Simulation summary

| crystal | space group | case | measured | method | remark | result |
|---|---|---|---|---|---|---|
| CuSnSb | F-43m | - | - | vdW-DF-cx | - | incompressibility 67 GPa |
| Ba2LaRuO6 | R-3, #148 | - | Ba2LaRuO6 (P-1): ordered moment 1.96 μB (powder, for Ru, neutron diffraction) | LAK | - | largest local magnetic moment (spin contribution) 2.086 μ_B |
| Cs2LiNF6 | Fm-3m, #225 | under 3 GPa | - | DFT-PBEsol | - | calculated electronic band gap 2.79 eV |
| Mo6C5 | C2/m | - | - | DFT-HSE06 | - | D(E) averaged from about 0.4 eV below to about 0.4 eV above E_F 0.469 states/eV per atom |
| CaAl2 | R-3m | - | - | PBEsol+D3 | doubtful: it relaxed to a cell whose proportions differ from the given one's by over 8% | D(E) averaged from about 0.2 eV below to about 0.2 eV above E_F 0.548 states/eV per atom; average Fermi velocity 6.433 10⁵ m/s |
| Ti4MoRu3 | P4/mmm, #123 | - | - | DFT-r2SCAN | - | unit-cell edge length a 3.078 Å; lattice constant c 12.48 Å; density 8.293 g cm⁻³; ⟨d_NN⟩ 2.668 Å |
| CoIn2 | Fddd | -1.5% uniaxial strain along [001] | - | HISS | - | D(E) averaged from about 0.4 eV below to about 0.4 eV above E_F 0.396 states/eV per atom; strain-induced change in total energy 2.180 meV per atom; uniaxial stress (tension positive) -2.679 GPa |
| W2Ta3C5 | R-3m, #166 | using the W2Zr3C5 cell parameters | - | TM | - | D(E) averaged from about 0.2 eV below to about 0.2 eV above E_F 0.436 states/eV per atom |
| TlInSe | C2/m, #12 | - | - | DFT-r2SCAN | - | unit-cell edge length a 13.20 Å; b-axis length 4.244 Å; lattice constant c 7.809 Å; density 7.235 g cm⁻³; ⟨d_NN⟩ 2.890 Å; conventional-cell β 123.3 degrees |
| Ti4ZrSiN2 | P-6m2, #187 | - | - | PET-OMat-S (machine-learned potential) | - | VRH shear modulus G 36.98 GPa; E_Hill 102.2 GPa; second-order elastic constant C11 196.2 GPa; second-order elastic constant C12 154.9 GPa; second-order elastic constant C13 86.97 GPa; second-order elastic constant C33 252.2 GPa |
| Ge3Si2C | P3m1 | at 8 GPa | - | WC | - | D(E) averaged from about 0.4 eV below to about 0.4 eV above E_F 0.137 states/eV per atom |
| ordered Ag4Al1.5Ga1.5 | Pm, #6 | Pm ordering, 58% unlike pairs | - | rMS-RPBEl | doubtful: it includes the strain energy of another functional's geometry | total energy with respect to the Pm configuration with 67% unlike-atom pairs 0.562 meV per atom |
| CoAgInBi | Pmn21 | - | - | DFT-r2SCAN | - | first-shell In bond distance (max.) 2.816 Å |
| MgScBi | P4/nmm | - | - | DFT-r2SCAN | - | volume per atom 25.5 Å³ per atom |
| U2N3 | P-3m1, #164 | - | volume 13.82 Å³/atom (diffraction) | DFT-PBEsol | - | volume per atom 13.1 Å³ per atom |
| AuSn4InSb4 | P2 | - | - | DFT-HSE06 | doubtful: it includes the strain energy of another functional's geometry | ΔH_f 0.13 eV atom⁻¹ |